Simulation summary

Calculations on K2LiAlP2 (space group Ibam) with LDA yield a hole eff. mass (directional harmonic avg.) of 2.089 mₑ.
Calculations on EuH2 (space group Pnma) with BEEF-vdW yield a largest local spin magnetic moment μ_spin of 6.621 μ_B.
With PBEsol, we obtain for a 2D slab of Ta3Mo3S5NSe6 (mid pair) (remark: doubtful) a vacuum work function of 5.80 eV.
With CHGNet 0.3.0 (machine-learned potential), we obtain for Ti2VO6(010) surface (space group Pnnm) (film thickness 9.9 Å) a γ_surf of 0.54 J/m2.
With r2SCAN, we obtain for a titanium-for-niobium substitution in Ta2NbW5 (space group P-4m2) (1/4 substitution) an a-axis length of 4.530 Å, a lattice constant c of 6.419 Å, an average distance from the dopant site to its 8 nearest neighbors of 2.787 Å and a volumetric strain based on volume per atom of -0.336 %.
With HSE06, we obtain for KNaCd2Sb2(11-20) surface (space group P-3m1) (film thickness 4.8 Å) a calculated minimum vertical band gap of 1.358 eV.
Calculations on a lead-for-silicon substitution in Mg2LaSi2 (space group P4/mmm) (1/16 substitution) with r²SCAN+SOC yield a DOS within ~0.4 eV of EF of 0.322 states/eV per atom.
With PBEsol, we obtain for Mg2Sn2GeO8 (space group C2) (remark: doubtful) a hole eff. mass (directional harmonic avg.) of 2.525 mₑ.
Calculations on Ag6AsPO6 (space group R3) with r2SCAN yield an average volume per atom of 13.9 Å³ per atom.
Calculations on a neutral lithium antisite on the rhenium site in Li2ReO3 (space group R-3c) (48 atoms per supercell) with HSE12 yield a largest local spin magnetic moment μ_spin of 1.751 μ_B.
With r2SCAN, we obtain for neutral interstitial lithium in LaTl5S4 (space group P-1) (30-atom simulation cell, with respect to the elemental phases) a formation enthalpy of -0.55 eV.
With AM05, we obtain for Ca4CdAu3Zn8 (space group Cm) a calculated band-gap energy of 0.00 eV.
Calculations on Au3Cu (space group R-3m) with vdW-DF3-opt2 yield a DOS within ~0.2 eV of EF of 0.290 states/eV per atom and an average Fermi velocity of 11.91 10⁵ m/s.
With LDA, we obtain for Te substituting for Se in CdSe (space group Fm-3m) (1 in 27) (remark: doubtful: it includes the strain energy of another functional's geometry) a ΔE_sub of 0.52 eV.
With LDA, we obtain for neutral interstitial hydrogen in YScTa2O8 (space group P2) (24 atoms per supercell) a net magnetic moment of the simulation cell (spin only) of 0.986 μ_B and a largest local spin magnetic moment μ_spin of 0.290 μ_B.
Calculations on In2SeS (space group P-6m2) with rev-vdW-DF2 yield a C13 of 12.25 GPa, a C33 of 34.00 GPa, a C44 of 8.73 GPa and a Hill-averaged Poisson ratio of 0.273.
Calculations on MgHfZrPd (space group P4mm) with PBEsol yield a softest optical mode frequency at q = 0 (negative if unstable) of 119.9 cm⁻¹.
With HSE12, we obtain for the (001) surface of BaTeSe2 (space group C2/c) (10.8 Å film) an ionization energy of 5.53 eV.
With r2SCAN, we obtain for a zinc-for-palladium substitution (8-fold site) in BaPd5 (space group P6/mmm) (1/30 substitution) a ΔE_sub of -0.98 eV.
With r2SCAN, we obtain for a zinc-for-silicon substitution in eulytine (Bi4Si3O12) (1/6 substitution) an a-axis length of 10.34 Å, an average distance from the dopant site to its 4 nearest neighbors of 1.913 Å and a volumetric strain based on volume per atom of 0.840 %.
With rMS-RPBEl, we obtain for the (11-20) surface of NaCrSe2 (space group R3m) (7.4 Å film) a largest local spin magnetic moment μ_spin of 3.171 μ_B.
With r2SCAN, we obtain for a neutral mercury antisite on the sulfur site (site 1 of 4) in Hg2Zn5S4Se3 (space group Cm) (42-atom simulation cell, with respect to the elemental phases) a formation enthalpy of 4.46 eV.
With HSE06, we obtain for a neutral missing cobalt atom in cubic Laves phase ScCo2 (24 atoms per supercell) (remark: doubtful: the cells may be in different spin or electronic states, so their differences needn't come from the stated change) a DOS within ~0.4 eV of EF of 0.390 states/eV per atom, a DOS spin polarization near EF of -8.63 %, a net magnetic moment of the simulation cell (spin only) of 17.46 μ_B and a largest local spin magnetic moment μ_spin of 1.848 μ_B.
Calculations on zircon-type YbVO4 with PET-OMat-S (machine-learned potential) yield an average volume per atom of 13.2 Å³ per atom. In the lab, YbVO4 (I41/amd) shows a volume of 12.87 Å³/atom (diffraction).